Computed values

[DFT-r2SCAN] orthorhombic Mg3MoAs4 (Pmn2_1): volume = 26.0 Å³ per atom
[DFT (LDA)] monoclinic KNaC2N2 (C2/c) (remark: doubtful: it relaxed to a cell whose proportions differ from the given one's by over 8%): volume = 17.0 Å³ per atom
[DFT-PBEsol] orthorhombic ordered Cd0.5Mg0.5Te (Pmm2): volume = 33.8 Å³ per atom
[DFT-HSE06] Mo2WRh5 (Amm2): volume = 14.0 Å³ per atom
[DFT-PBEsol] tetragonal BaPt2Al2 (I4/mmm): volume = 20.7 Å³ per atom
[MACE-MPA-0 (machine-learned potential)] hexagonal Cu3Zn (P-6m2): volume = 12.6 Å³ per atom
[DFT (LDA)] alpha-zinc diphosphide: volume = 18.9 Å³ per atom [lab value: volume = 19.82 Å³/atom (diffraction)]
[PET-OMAD-S (machine-learned potential)] Mg4VSbAs6 (Cm): volume = 26.0 Å³ per atom
[WC] SnGeSi6 (Pm): volume = 21.9 Å³ per atom
[DFT-r2SCAN] zincblende zinc(II) oxide, biaxial ε∥ = -0.8%, (110) plane: volume = 11.8 Å³ per atom [lab value: unstrained ZnO (P63mc): volume = 11.90 Å³/atom (293 K, diffraction)]
[OFR2] Ti4TaC4 (I4/m): volume = 11.4 Å³ per atom
[DFT-PBEsol] monoclinic WNiPd3 (Cm): volume = 13.8 Å³ per atom
[DFT-HSE06] cubic YPd2Zn (Fm-3m): volume = 18.0 Å³ per atom
[AM05] monoclinic Cd2Zn2SeTe3 (Cm): volume = 30.5 Å³ per atom
[PET-MAD-S 1.6 (machine-learned potential)] rhombohedral V4Ta (R-3m): volume = 14.6 Å³ per atom
[r²SCAN+SOC] rhombohedral Ca4N2HCl (R-3m): volume = 17.4 Å³ per atom